Pd2ZrIn in Fm-3m / r2SCAN / formation energy -0.75 eV/atom
hexagonal La2O3 in P-3m1 / optB88-vdW / formation energy -3.70 eV/atom; vs experimental value: formation enthalpy -1793.7 kJ/mol (A-type hexagonal)
orthorhombic Ba2YInSe5 in Cmc21, orthorhombic / revPBE+D3 / formation energy -1.69 eV/atom
tetragonal USi2 in I41/amd, tetragonal / LAK / formation energy -0.46 eV/atom; vs experimental value: formation enthalpy -131 kJ/mol, or -0.451 eV/atom (direct-reaction calorimetry)
rhombohedral K2Mg(CO3)2 in R-3m, rhombohedral / r2SCAN / formation energy -2.06 eV/atom
antifluorite Na2O / RPBE / formation energy -1.09 eV/atom; vs experimental value: formation enthalpy -414.22 kJ/mol (298.15 K)
cubic BaF2 / LAK / formation energy -4.28 eV/atom; vs experimental value: formation enthalpy -1207.1 kJ/mol (298 K)
ThS in Fm-3m / MS2 / formation energy -1.89 eV/atom; vs experimental value: formation enthalpy -94.5 kcal/mol (single crystal, 298 K)
chalcopyrite CuAlS2 in I-42d / optB86b-vdW / formation energy -0.88 eV/atom
orthorhombic BaHo2ZnO5 in Pnma, orthorhombic / HSEsol / formation energy -3.12 eV/atom
TiAl3-type VPt3 / vdW-DF2 / formation energy -0.41 eV/atom; vs experimental value: formation enthalpy -110 kJ/mol (direct synthesis calorimetry at 1473 K)
monoclinic K2CuGa3Se6 in C2/c, monoclinic / PBE / formation energy -0.81 eV/atom